Relaxed structures from a DFT study of Sc on Zr's site in PbZrO3 (Pbam)

They can include metastable forms and reference structures, such as a clean host or a free molecule. Learned potentials proposed many of the starting structures, and made any amorphous part.

A periodic cell (48 O, 16 Pb, 1 Sc and 15 Zr atoms, charge +3), relaxed in DD-RSH-CAM with forces of up to 0.12 eV/Å left:
80
Lattice="-5.9157 0 8.2202 5.9157 0 8.2202 0 11.8259 0" pbc="T T T"
O 0.347 2.665 1.955
Zr -1.358 7.306 2.021
O -0.168 9.054 2.001
O -0.011 5.876 2.205
O -0.087 0.015 2.494
Pb 0.961 1.534 3.736
Pb -1.783 4.436 3.961
Pb -1.125 10.178 3.952
O -1.349 1.905 4.1
O -1.65 7.632 4.133
O 1.292 10.099 4.128
O 1.544 3.575 4.218
Pb 1.762 7.315 4.179
O 0.421 0.601 5.622
O 2.955 5.842 5.758
O 0.193 6.076 5.907
O -2.719 5.615 6.03
Zr 4.347 1.494 6.148
Zr -1.369 7.356 6.119
Zr 1.612 10.383 6.124
O -2.78 11.732 6.078
O 3.164 11.666 6.099
Zr -1.566 1.485 6.158
Zr 1.408 4.452 6.209
Zr -4.285 10.378 6.181
O 2.761 8.758 6.343
O -0.243 9.07 6.377
O -2.948 2.916 6.487
O 3.017 2.989 6.519
O -3.126 8.641 6.461
O -0.345 3.441 6.857
Pb -2.009 4.429 7.867
Pb -4.754 1.58 8.141
Pb 4.78 10.319 8.077
O -1.144 1.071 8.184
O 4.713 1.272 8.234
Pb 4.097 4.294 8.182
O -4.176 4.73 8.182
O 1.786 4.78 8.222
O 4.182 7.223 8.215
Pb -4.14 7.427 8.172
Pb 1.822 7.498 8.248
Pb -1.182 10.247 8.23
O 1.147 10.694 8.169
Pb 1.169 1.466 8.264
O -1.747 6.636 8.261
O -4.684 10.589 8.259
O -2.426 3.312 9.687
O -3.074 8.79 10.002
O -0.124 8.858 9.979
O 3.2 3.156 10.059
Zr 4.272 1.449 10.23
Zr -1.528 1.508 10.247
O 0.299 2.72 10.178
Sc -4.464 4.48 10.218
O 2.739 8.761 10.191
O 2.828 0.077 10.322
Zr 1.403 4.479 10.257
Zr -1.437 7.354 10.327
Zr -4.38 10.327 10.301
Zr 1.464 10.389 10.261
O -0.069 5.83 10.514
O 2.938 5.964 10.541
O -0.123 11.773 10.527
O -3.335 0.455 10.675
O -3.039 5.873 10.831
Pb 1.834 7.562 12.101
Pb 1.074 1.582 12.242
Pb -1.749 4.555 12.218
O -1.322 1.757 12.311
O 1.674 4.129 12.311
O -1.579 7.675 12.33
O 1.344 10.059 12.344
Pb -1.094 10.38 12.551
O 0.061 11.8 14.163
Zr 1.337 4.454 14.303
O 0.027 5.959 14.255
Zr -1.402 7.372 14.359
O -0.196 9.033 14.548
O 0.106 2.866 14.551

A periodic cell (48 O, 16 Pb, 1 Sc and 15 Zr atoms, charge +2, net moment 1 μB), relaxed in DD-RSH-CAM with forces of up to 0.12 eV/Å left:
80
Lattice="-5.9157 0 8.2202 5.9157 0 8.2202 0 11.8259 0" pbc="T T T"
O 0.327 2.707 1.97
Sc 1.429 4.504 2.032
Zr -1.372 7.318 2.018
O -0.209 9.04 1.991
O -0.015 5.898 2.19
O -0.011 0.016 2.413
Pb 0.956 1.597 3.899
Pb -1.085 10.212 3.863
Pb -1.804 4.468 3.952
O -1.319 1.856 4.148
O -1.657 7.63 4.142
O 1.319 10.115 4.101
O 1.573 3.907 4.195
Pb 1.783 7.353 4.154
O 0.299 0.454 5.843
O 2.97 5.883 5.806
O -2.717 5.61 6.025
O 0.199 6.142 5.976
Zr 4.34 1.475 6.128
Zr -1.398 7.387 6.125
Zr 1.577 10.382 6.128
O -2.855 11.744 6.111
O 3.117 11.685 6.095
Zr -1.62 1.448 6.188
Zr 1.38 4.52 6.213
Zr -4.323 10.353 6.175
O 2.74 8.747 6.329
O -0.234 9.065 6.396
O -2.971 2.916 6.53
O 2.989 2.991 6.464
O -3.136 8.646 6.478
O -0.34 3.463 6.855
Pb -2.027 4.431 7.876
Pb 4.775 10.281 8.117
O -1.106 1.084 8.179
O 4.69 1.301 8.231
Pb 1.185 1.455 8.21
Pb -4.773 1.592 8.174
Pb 4.088 4.263 8.178
O -4.182 4.739 8.187
O 1.813 4.792 8.241
O 4.173 7.242 8.213
Pb -4.147 7.413 8.212
Pb 1.802 7.503 8.204
O -4.738 10.537 8.23
O 1.185 10.669 8.199
O -1.753 6.637 8.261
Pb -1.181 10.252 8.257
O -2.44 3.284 9.691
O -3.082 8.741 9.968
O -0.141 8.89 9.998
O 3.222 3.14 10.087
Zr 4.333 1.448 10.245
Zr -1.516 1.474 10.206
O 0.326 2.728 10.167
O 2.734 8.732 10.208
O -3.041 0.136 10.312
Zr 1.403 4.471 10.263
Zr -1.429 7.336 10.325
Zr -4.304 10.371 10.257
Zr 1.498 10.387 10.266
O 2.918 0.029 10.374
O -0.019 5.867 10.484
O 2.958 5.94 10.582
O -0.016 11.818 10.557
O -3.015 5.903 10.793
Pb 1.822 7.536 12.088
Pb 1.067 1.547 12.196
O -1.378 1.735 12.285
O 1.684 4.139 12.32
Pb -1.89 4.496 12.268
O -1.597 7.694 12.328
O 1.334 10.038 12.345
Pb -1.102 10.371 12.52
O 0.028 11.805 14.131
Zr 1.326 4.449 14.306
O 0.033 5.966 14.267
Zr -1.403 7.366 14.358
O 0.08 2.876 14.549
O -0.221 9.044 14.532

A periodic cell (48 O, 16 Pb and 16 Zr atoms), relaxed in DD-RSH-CAM with forces of up to 0.15 eV/Å left:
80
Lattice="-5.9157 0 8.2202 5.9157 0 8.2202 0 11.8259 0" pbc="T T T"
Zr 1.424 4.506 2.038
Zr -1.419 7.31 2.042
O 0.223 2.811 2.13
O 0 5.907 2.105
O -0.198 8.989 2.132
O -0.017 11.799 2.286
Pb 1.131 1.667 3.93
Pb 1.837 7.601 3.917
Pb -1.123 10.2 3.858
Pb -1.833 4.187 3.963
O -1.278 1.679 4.141
O 1.681 4.276 4.144
O -1.685 7.497 4.144
O 1.29 10.148 4.133
Zr 1.42 4.482 6.149
Zr -1.409 7.342 6.139
Zr 1.55 10.418 6.142
O -2.968 0.009 6.232
O 2.935 0.03 6.216
Zr -1.537 1.402 6.159
Zr 4.381 1.404 6.156
Zr -4.375 10.422 6.157
O 0.214 2.82 6.273
O -2.728 3.099 6.25
O 3.162 3.089 6.272
O -0.021 5.882 6.28
O -3.13 8.757 6.278
O 2.777 8.762 6.274
O -0.154 8.948 6.301
O -0.028 11.79 6.269
O -2.947 5.898 6.425
O 2.931 5.938 6.408
Pb 1.136 1.697 8.04
Pb 4.073 4.236 8.042
Pb -1.826 4.349 7.961
Pb 1.838 7.501 7.963
Pb -4.061 7.581 8.031
Pb -1.109 10.163 7.992
Pb -4.774 1.74 8.077
Pb 4.795 10.08 8.062
O -4.237 4.232 8.249
O -1.243 1.571 8.251
O 4.66 1.62 8.255
O 1.67 4.242 8.261
O -1.673 7.547 8.262
O 4.242 7.574 8.253
O -4.646 10.215 8.256
O 1.263 10.275 8.252
Zr 1.554 10.405 10.248
Zr -1.542 1.431 10.25
Zr 4.376 1.42 10.259
Zr 1.421 4.5 10.271
Zr -1.402 7.332 10.265
Zr -4.356 10.413 10.259
O 2.959 0.011 10.369
O 0.207 2.825 10.376
O -2.77 3.056 10.398
O 3.169 3.083 10.363
O -2.953 5.901 10.426
O -0.01 5.896 10.358
O 2.931 5.944 10.386
O -3.148 8.751 10.359
O 2.797 8.794 10.409
O -0.172 8.986 10.391
O -2.95 11.824 10.356
O 0 11.821 10.548
Pb 1.101 1.607 12.132
Pb -1.822 4.233 12.124
Pb 1.838 7.611 12.116
Pb -1.082 10.223 12.139
O -1.279 1.663 12.37
O 1.708 4.31 12.364
O -1.7 7.511 12.366
O 1.29 10.168 12.373
Zr 1.404 4.49 14.36
Zr -1.402 7.335 14.36
O 0.207 2.838 14.497
O -0.014 5.896 14.456
O -0.168 8.956 14.508
O -0.018 11.805 14.473
